[DFT (LDA)] Ru2ZrN3 (space group P-3m1): density of states within about 0.4 eV of the Fermi level = 0.647 states/eV per atom
[HSE06@PBE] AlTaO4 (space group P-4m2), at 4.5 GPa: calculated smallest direct gap = 5.092 eV
[PET-OMat-S (machine-learned potential)] tetragonal STO (space group I4/mcm), +3% uniaxial strain along [001], other dimensions held: energy relative to the unstrained cell = 9.517 meV/atom, uniaxial stress, positive in tension = 7.929 GPa
[r²SCAN+rVV10] trigonal gallium aluminum antimonide (Ga₅AlSb₆) (space group P3m1), at 4.5 GPa: hole mass (harmonic mean over directions) = 0.114 m_e
[PW91] orthorhombic intermetallic MnFe₃ (space group Pmm2): volume = 10.3 Å³ per atom
[PET-OMat-S (machine-learned potential)] trigonal Ni₂Ru₂SiGe (space group P3m1) (remark: without LO-TO splitting): highest zone-center phonon = 276 cm⁻¹
[DFT-PBEsol] orthorhombic iron(II) selenate (space group Cmcm) (remark: not the ground state): density of states within about 0.4 eV of the Fermi level = 0.429 states/eV per atom, spin polarisation near the Fermi level = -78.35 %, largest spin moment on one atom = 1.562 μB
[DFT-PBE] fluorite-type magnesium fluoride (space group Fm3̄m): volume = 10.4 Å³ per atom; vs experiment: MgF2 (P42/mnm): volume 10.87 Å³/atom (diffraction)
[DFT-PBEsol] tetragonal Al₂AsSb (space group P4̄m2): volume = 25.9 Å³ per atom
[DFT-PBEsol] Li (space group Im-3m): volume = 20.1 Å³ per atom; vs experiment: volume 21.61 Å³/atom (293 K, diffraction)
[DFT-r2SCAN] PdAuSn2 (space group P-3m1): density of states within about 0.2 eV of the Fermi level = 0.324 states/eV per atom, mean Fermi velocity = 10.19 10⁵ m/s
[rev-vdW-DF2] TiMoSe4 (space group P-6m2), on the lattice of WMoSe4: mean distance to the nearest neighbour = 2.536 Å, mean distance from the Ti site to its 6 nearest neighbours = 2.533 Å
[MACE-MPA-0+D3(BJ) (machine-learned potential)] KNaSeO4 (space group P-3m1): volume = 15.4 Å³ per atom
[PET-MAD-S 1.6+D3(BJ) (machine-learned potential)] trigonal selenium (space group P3₁21): volume = 27.6 Å³ per atom; vs experiment: volume 27.26 Å³/atom (diffraction)
[HSE06@PBE] tetragonal tin cadmium oxide (SnCdO₂) (space group P4mm), at 4.5 GPa: calculated band gap = 0.70 eV
[DFT-PBE] monoclinic Zn₅MgS₃Se₃ (space group Pm): formation energy = -0.78 eV per atom